DFT results

According to GGA-PBEsol, AlB2N3 (P3m1) has a calculated band gap of 2.83 eV.
According to r2SCAN+D3(BJ), La3YO8 (Cm) has an energy of formation of -3.19 eV per atom.
According to AM05, Co2AlSi2 (P-3m1) has a volume of 12.0 Å³ per atom.
At the rVV10 level, GaAlNSb (R3m) shows a density of states within about 0.2 eV of the Fermi level of 0.210 states/eV per atom.
At the r2SCAN meta-GGA level, Ti2W (I4/mmm) (-1.5% biaxial strain in the (001) plane) shows a density of states within about 0.2 eV of the Fermi level of 1.533 states/eV per atom, a mean Fermi velocity of 2.934 10⁵ m/s, an energy relative to the unstrained cell of 5.123 meV/atom and a mean in-plane stress, positive in tension of -3.471 GPa.
According to PET-OMat-S (machine-learned potential), AgAl2B6 (P6/mmm) has an elastic constant C44 of 9.97 GPa and a Poisson's ratio (Hill average) of 0.354.
According to DFT-LDA, RbCsS (P4/nmm) (remark: doubtful: it includes the strain energy of another functional's geometry) has an energy of formation of -1.05 eV per atom.
At the DFT-LDA level, MgScIrPb (F-43m) (in the MgScIrSn lattice) shows a calculated smallest direct gap of 0.608 eV.
At the r2SCAN meta-GGA level, TaGaAl2 (I4/mmm) shows a resistivity at 300 K of 21.8 μΩ cm.
At the HSE06+D3 level, GaSF (R3m) (at 4 GPa) shows a lattice constant a of 3.585 Å, a lattice constant c of 14.23 Å, a density of 3.798 g/cm³, a mean distance to the nearest neighbour of 1.926 Å, a shortest distance from Ga to its first shell of neighbours of 1.759 Å and a longest distance from Ga to its first shell of neighbours of 1.759 Å.
According to PET-OMat-S (machine-learned potential), Ag2ZnCl4 (I-42m) has a volume of 29.1 Å³ per atom.
At the HSE06 hybrid DFT level, Mo2N (P-31m) shows a volume of 11.9 Å³ per atom. Measurements on Mo2N (I41/amd) find a volume of 11.76 Å³/atom (diffraction).
At the r2SCAN meta-GGA level, MgRh5 (R32) (biaxial ε∥ = -1.2%, (0001) plane) (remark: without LO-TO splitting) shows a top optical phonon of 331 cm⁻¹.
At the GGA-PBEsol level, ordered MgS0.8Te0.2 (I-4m2) shows a lowest optical phonon at the zone centre (negative if imaginary) of 47.53 cm⁻¹.
According to r2SCAN+rVV10, rhombohedral BN (P = 4.5 GPa) (remark: without LO-TO splitting) has a top optical phonon of 1384 cm⁻¹. Experiment gives BN (rhombohedral, ABC stacking, R3m) at ambient pressure a highest zone-centre phonon of 1366 cm⁻¹ (powder, Raman spectroscopy).
According to GGA-PBEsol, ordered In0.125Ga0.625Al0.25As (R3m) (remark: without LO-TO splitting) has a top optical phonon of 372 cm⁻¹.
According to r2SCAN meta-GGA, Ti3In (I4/mmm) ([001] axis strained uniaxially by +2%) has a density of states within about 0.2 eV of the Fermi level of 0.801 states/eV per atom, a mean Fermi velocity of 2.773 10⁵ m/s, an energy relative to the unstrained cell of 2.717 meV/atom and a uniaxial stress, positive in tension of 2.627 GPa.
At the r2SCAN+SOC level, Ni4Sn5Ge3 (P-43m) (+2.4% uniaxial strain along [001], other dimensions held) shows a density of states within about 0.4 eV of the Fermi level of 0.358 states/eV per atom, an energy relative to the unstrained cell of 5.239 meV/atom and a uniaxial stress, positive in tension of 3.790 GPa.
At the HSE06 hybrid DFT level, Rh3Zn (Pmmm) shows an energy of formation of -0.18 eV per atom.
According to DFT-LDA, AlB4As5 (R3m) has a density of states within about 0.2 eV of the Fermi level of 0.055 states/eV per atom.
At the GGA-PBEsol level, ordered Mg0.5Zn0.5GeAs2 (I-4) shows an elastic constant C13 of 48.82 GPa, an elastic constant C33 of 86.70 GPa, an elastic constant C44 of 41.17 GPa, a Poisson's ratio (Hill average) of 0.287, a longitudinal speed of sound in a polycrystal of 4.669 km/s and a transverse speed of sound in a polycrystal of 2.550 km/s.
At the PET-OMAD-S (machine-learned potential) level, Sc6AlN7 (Immm) (remark: without LO-TO splitting) shows a top optical phonon of 695 cm⁻¹.
According to GGA-PBEsol, SrLa2Se3 (P-3m1) has a bulk modulus of 64 GPa.
At the r2SCAN meta-GGA level, KCaP (P-62m) shows a volume of 28.0 Å³ per atom.
At the GGA-PBEsol level, Ba2MgO3 (Immm) shows an energy of formation of -2.44 eV per atom.
At the GGA-PBEsol level, BeZn3Te4 (P-43m) (biaxial ε∥ = +0.75%, (111) plane) shows a lowest optical phonon at the zone centre (negative if imaginary) of 60.33 cm⁻¹, a mean electronic relative permittivity of 8.623, a long-wavelength refractive index (mean over directions) of 2.937 and a birefringence (extraordinary less ordinary index) of -0.015.
At the optB86b-vdW level, Ca2HgI4 (R-3m) shows a volume of 40.5 Å³ per atom.
At the SOGGA11 level, ordered Sn0.25Si0.25Ge0.5 (P-4m2) shows a volume of 24.7 Å³ per atom.
At the r2SCAN meta-GGA level, ordered In0.5Al0.5P0.5As0.5 (Pmm2) shows an energy of formation of -0.52 eV per atom.
At the GGA-PBEsol level, Ta2Mo3VC3 (P3m1) (on the lattice of Ta2Nb3VC3) shows a resistivity at 300 K of 30.8 μΩ cm.
According to HSE06 hybrid DFT, antifluorite Li2Te (biaxial ε∥ = -1%, (001) plane) has a calculated band gap of 3.12 eV.
According to r2SCAN meta-GGA, TiZr2Mo (Fm-3m) has a volume of 19.3 Å³ per atom.